At the r²SCAN+rVV10 level, VPtS2Se2 (C2/m) (+1% uniaxial strain along [001]) shows a net magnetic moment μ of 0.21 μ_B/atom.

According to MACE-MPA-0 (machine-learned potential), S$_4$VW (P$\bar{6}$m2, No. 187) (remark: doubtful: it includes the strain energy of another functional's geometry) has a ΔH$_f$ of -0.80 eV/atom.

At the CHGNet 0.3.0 (machine-learned potential) level, GaIn$_3$N$_4$ (Pm, No. 6) ([010], [100] shear strain component = +2.4%) shows a lowest optical phonon frequency at Γ (imaginary shown as negative) of 68.88 cm^-1.

At the HSE06@PBE level, gallium nitride (+2% strain applied along the [0001] axis) shows a computed band gap of 3.01 eV. Measurements on unstrained GaN (2H, P63mc) find a band gap of 3.4 eV.

According to PBE+D3(BJ), antimony telluride (R$\bar{3}$m, No. 166) (under an applied pressure of 3 GPa) (remark: without LO-TO splitting) has a highest phonon wavenumber at q = 0 (without LO–TO splitting) of 174 cm^-1. As measured, Sb2Te3 (R-3m) at ambient pressure has a highest zone-centre phonon of 166.4 cm⁻¹ (Raman).

According to MACE-MPA-0 (machine-learned potential), a two-dimensional (2D) nanosheet of HfSe$_2$SnTe$_2$ (biaxially strained in plane by -1%) has a strain energy of 1.795 meV/atom and an avg. in-plane σ$_{2D}$ (tension > 0) of -0.631 N/m.

According to PET-OMat-S (machine-learned potential), 3C-SiC (F-43m) (+1% biaxial strain in the (111) plane) has a strain energy of 3.604 meV/atom and a ⟨σ$_∥$⟩ (tension positive) of 5.383 GPa.

According to r2SCAN, Li$_2$Na$_2$Se$_3$Te (P3m1, No. 156) (under an applied pressure of 1 GPa) has an average volume per atom of 23.1 Å³ per atom.

According to PBEsol, CuAu-ordered AsGa$_2$P has a compression modulus of 77 GPa.

At the SevenNet-0 (machine-learned potential) level, GeHf$_2$O$_6$ (P$\bar{3}$m1, No. 164) shows a lowest optical phonon frequency at Γ (imaginary shown as negative) of -138.2 cm^-1.

According to r2SCAN, C$_6$Mo$_3$NbW$_2$ (P3m1, No. 156) (+4.5% strain applied along the [11$\bar{2}$0] axis) has an average transverse strain of -1.064 %.

According to MS2, InNa (Pm$\bar{3}$m, No. 221) (remark: doubtful: it includes the strain energy of another functional's geometry) has a total energy with respect to the C2/m structure of 34.46 meV/atom.

At the PBE level, NbO$_6$RuSr$_2$ (P4/mmm, No. 123) (-1% strain applied along the [110] axis) (remark: doubtful) shows a spin polarisation of the electronic states near the Fermi level of -43.69 %.

According to r2SCAN, AgCuS$_6$Ta$_2$ (Cmmm, No. 65) has an average volume per atom of 19.8 Å³ per atom.

At the PBE level, potassium nonachlorodimolybdate(III) (P6$_3$/mmc, No. 194) ((0001) in-plane biaxial strain of +2.4%) shows a maximum local spin moment of 1.613 Bohr magnetons, a strain energy of 1.769 meV/atom and a ⟨σ$_∥$⟩ (tension positive) of 0.539 GPa.

At the r2SCAN level, CdNiSe$_2$ (R3m, No. 160) shows a net magnetic moment μ of 0.40 μ_B/atom.